Computed values

Q: What does HSE06 give for tetragonal C4 Co1 Hg1 N4 Se4 [#82]?
A: The lattice parameter a is 11.34 Å, the lattice constant c is 5.370 Å, the density is 3.268 g/cm3, the average nearest-neighbor distance ⟨d_NN⟩ is 1.507 Å, the shortest C–neighbor distance in the first coordination shell is 1.158 Å and the d_max from C to its first coordination shell is 1.158 Å.
Experimentally, it has a = 11.281, c = 4.621 Å (213 K, diffraction).

Task: estimate the PET-OMat-S (machine-learned potential) result for Ga2Al4N3As3 [Cm] (+2% uniaxial strain along [010]).
Answer: volume per atom 16.5 Å3/atom